Calculated properties

TPSS predicts that Mg2Lu [P63/mmc] has a computed bandgap energy of 0.00 eV.
When unstrained SiO2 (P6222) is measured, the volume is 13.23 Å³/atom (diffraction). SevenNet-0 (machine-learned potential) gives high quartz (silica) ((10-10) in-plane biaxial strain of +2.4%) an average volume per atom of 14.3 Å3/atom.